{"formula": "Bi2SmO4Br", "sg": "P4/mmm, tetragonal", "xc": "r²SCAN", "average volume per atom [Å³ per atom]": 17.9, "measured": "volume 17.56 Å³/atom (diffraction)"}
{"formula": "Ni4B3", "sg": "Pnma", "xc": "r²SCAN", "mass per unit volume [g cm⁻³]": 7.72, "energy relative to the most stable decomposition products [meV per atom]": -19, "atomisation energy per atom [eV per atom]": 5.59, "density of states at the Fermi level [per eV per atom]": 0.39, "measured": "density 7.55 g/cm³ (o-Ni4B3, orthorhombic)"}
{"formula": "Ga2Sr3O6", "sg": "I4/mmm, tetragonal", "xc": "the study of doping limits (r²SCAN+rVV10, against HSE06's band edges)", "E_CBM − E_pin for n-type doping [eV]": 0.00, "p-type Fermi level limit above Ev [eV]": 0.69}
{"formula": "warwickite-type MgGaO4B", "xc": "G₀W₀@r²SCAN", "calculated G₀W₀ quasiparticle band gap [eV]": 6.60}
{"formula": "Ni6W7", "sg": "R-3m, rhombohedral", "xc": "r²SCAN", "mass per unit volume [g cm⁻³]": 15.89, "energy relative to the most stable decomposition products [meV per atom]": 74, "atomisation energy per atom [eV per atom]": 6.41, "density of states at the Fermi level [per eV per atom]": 1.02}
{"formula": "LaSi3N5", "sg": "P2_12_12_1, orthorhombic", "xc": "r²SCAN", "magnetization M [μB/atom]": 0.00}
{"formula": "TiNb4C4", "sg": "C2/m", "xc": "r²SCAN", "modulus of rigidity (G) [GPa]": 154, "modulus of elasticity in tension [GPa]": 382}
{"formula": "V3Sn5O12F", "sg": "P6_3/m, hexagonal", "xc": "r²SCAN", "magnetization M [μB/atom]": 0.00}
{"formula": "Bi16ZrO40S7", "sg": "P1, triclinic", "xc": "HSE06", "enthalpy of formation [eV per atom]": -1.26}
{"formula": "Ta3CrS6", "sg": "P6_322, hexagonal", "xc": "r²SCAN", "mass per unit volume [g cm⁻³]": 7.44, "energy relative to the most stable decomposition products [meV per atom]": -28, "atomisation energy per atom [eV per atom]": 5.77, "density of states at the Fermi level [per eV per atom]": 0.17}
{"formula": "Au4Mg4Ba5", "sg": "I4/m, tetragonal", "xc": "r²SCAN", "enthalpy of formation [eV per atom]": -0.52}
{"formula": "W3Mo", "sg": "Fm-3m", "xc": "r²SCAN", "average volume per atom [Å³ per atom]": 15.8}
{"formula": "La4Si3(310) surface", "sg": "I-43d, cubic", "xc": "r²SCAN", "γ_surf [J/m²]": 1.04}
{"formula": "Ti3Si", "sg": "Cmcm, orthorhombic", "xc": "r²SCAN", "bulk modulus [GPa]": 132}
{"formula": "Nb8AgLi23O32", "sg": "Cm, monoclinic", "xc": "HSE06", "enthalpy of formation [eV per atom]": -2.43}
{"formula": "TiMnO3-I(11-20) surface", "case": "on: cation", "xc": "r²SCAN+U", "E_ads(CO) on a metal or metalloid ion [eV]": -0.46}